Crystal	Space group	Case	Method	Remark	Result	expt.
platinum germanide (Pt₂Ge₃)	Pnma, #62	+2.4% strain along the [001] axis, no transverse cell relaxation	DFT-r2SCAN	-	average DOS within approximately ±0.4 eV of the Fermi level 0.266 states/eV per atom; elastic strain energy 7.436 meV atom⁻¹; σ (uniaxial, tension positive) 5.726 GPa	-
GePt₈Si₇	Pm, #6	biaxially strained by +2.4% in the (001) plane	vdW-DF-cx	-	average DOS within approximately ±0.4 eV of the Fermi level 0.284 states/eV per atom	-
titanium molybdenum nitride (TiMoN₂)	P3m1, #156	-	DFT-PBEsol	-	average DOS within approximately ±0.4 eV of the Fermi level 0.447 states/eV per atom	-
PdFe	R-3m	-	DFT-PBEsol	not the ground state	average DOS within approximately ±0.4 eV of the Fermi level 1.162 states/eV per atom; largest on-site spin moment 2.482 Bohr magnetons	PdFe (CuAuI type, P4/mmm): ordered moment = 2.85 μB (for Fe)
perovskite LaO₃V	Pnma, #62	moments aligned ferromagnetically	r2SCAN+rVV10	-	average DOS within approximately ±0.4 eV of the Fermi level 0.442 states/eV per atom; spin polarization around the Fermi energy 99.99 %; largest on-site spin moment 1.822 Bohr magnetons	LaO3V (distorted perovskite, Pnma): ordered moment = 1.3 μB (for V, neutron scattering)
filled skutterudite Fe₄LaP₁₂	-	biaxially strained by -1% in the (001) plane	DFT-PBEsol	doubtful	average DOS within approximately ±0.4 eV of the Fermi level 0.283 states/eV per atom	-
Al3B4N6P	Imm2	+3% biaxial strain in the (100) plane	DFT-PBE	-	average DOS within approximately ±0.4 eV of the Fermi level 0.083 states/eV per atom; elastic strain energy 24.62 meV atom⁻¹; direction-averaged in-plane stress σip (positive for tension) 14.76 GPa	-
intermetallic LuMn₄Al₈	I4/mmm, #139	-	SCAN	-	average DOS within approximately ±0.4 eV of the Fermi level 0.555 states/eV per atom	-
CCl₁₂Ga₇	R-3, #148	at p = 8 GPa	vdW-DF-cx	-	average DOS within approximately ±0.4 eV of the Fermi level 0.167 states/eV per atom	-
vanadium tin selenide (VSnSe₄)	P2/m, #10	ε_[010] = -3%, uniaxial	PBE+rVV10L	-	average DOS within approximately ±0.4 eV of the Fermi level 0.543 states/eV per atom; largest on-site spin moment 1.024 Bohr magnetons	-
antiperovskite Fe₃GaN	Pm-3m, #221	spins antiparallel between neighbouring (111) planes	DFT-PBE	doubtful: the average over energy may be far from the value at the Fermi level itself, and can even change the other way	average DOS within approximately ±0.4 eV of the Fermi level 0.999 states/eV per atom	-
cementite-type PPd₃	-	+1.6% strain along the [010] axis, no transverse cell relaxation	DFT-PBEsol	-	average DOS within approximately ±0.4 eV of the Fermi level 0.388 states/eV per atom; elastic strain energy 2.675 meV atom⁻¹; σ (uniaxial, tension positive) 3.754 GPa	-
intermetallic Cu₅In	Pmm2, #25	-	DFT (LDA)	-	average DOS within approximately ±0.4 eV of the Fermi level 0.285 states/eV per atom	-
zirconium nickel zinc germanide (Zr₂Ni₂ZnGe)	Amm2, #38	ε_[010] = +2%, uniaxial	DFT-PBEsol	-	average DOS within approximately ±0.4 eV of the Fermi level 1.029 states/eV per atom; largest on-site spin moment 0.001 Bohr magnetons	-
zirconium hafnium selenide (Zr₃HfSe₈)	R-3m, #166	-	DFT-PBEsol	-	average DOS within approximately ±0.4 eV of the Fermi level 0.356 states/eV per atom	-
iridium cobalt nickel silicide (Ir₂CoNi₅Si₈)	Pm, #6	biaxially strained by +4.5% in the (001) plane	DFT-r2SCAN	-	average DOS within approximately ±0.4 eV of the Fermi level 0.320 states/eV per atom	-
Ti6VSiC4	P-6m2	+3% biaxial strain in the (10-10) plane, other dimensions held	DFT-PBEsol	-	average DOS within approximately ±0.4 eV of the Fermi level 0.544 states/eV per atom; spin polarization around the Fermi energy 2.68 %; largest on-site spin moment 0.844 Bohr magnetons; direction-averaged in-plane stress σip (positive for tension) 10.92 GPa	-
iron nickel boride (Fe₂NiB₃)	Cmcm, #63	-	DFT-PBEsol	-	average DOS within approximately ±0.4 eV of the Fermi level 0.576 states/eV per atom; spin polarization around the Fermi energy -23.76 %; largest on-site spin moment 0.722 Bohr magnetons	-
Ti3C2Ge	P63/mmc	-	DFT-PBEsol	-	average DOS within approximately ±0.4 eV of the Fermi level 0.306 states/eV per atom	-
intermetallic NiCu	Pmmn, #59	-	DFT-PBEsol	doubtful	average DOS within approximately ±0.4 eV of the Fermi level 0.973 states/eV per atom; spin polarization around the Fermi energy -25.59 %	-
intermetallic MgAl	P4/mmm, #123	-	DFT-PBEsol	-	average DOS within approximately ±0.4 eV of the Fermi level 0.407 states/eV per atom	-
hafnium niobium titanium carbide (Hf₃NbTi₂C₆)	C2/m, #12	biaxially strained by +0.5% in the (001) plane	DFT-PBE	-	average DOS within approximately ±0.4 eV of the Fermi level 0.205 states/eV per atom; elastic strain energy 0.943 meV atom⁻¹; direction-averaged in-plane stress σip (positive for tension) 2.702 GPa	-
B7N6Sb	I-4m2	-	revTPSS	-	average DOS within approximately ±0.4 eV of the Fermi level 0.077 states/eV per atom	-
AlAsIn₂N₂	Pm, #6	same cell size and shape as In₂AlN₂P	DFT-PBEsol	-	average DOS within approximately ±0.4 eV of the Fermi level 0.097 states/eV per atom	-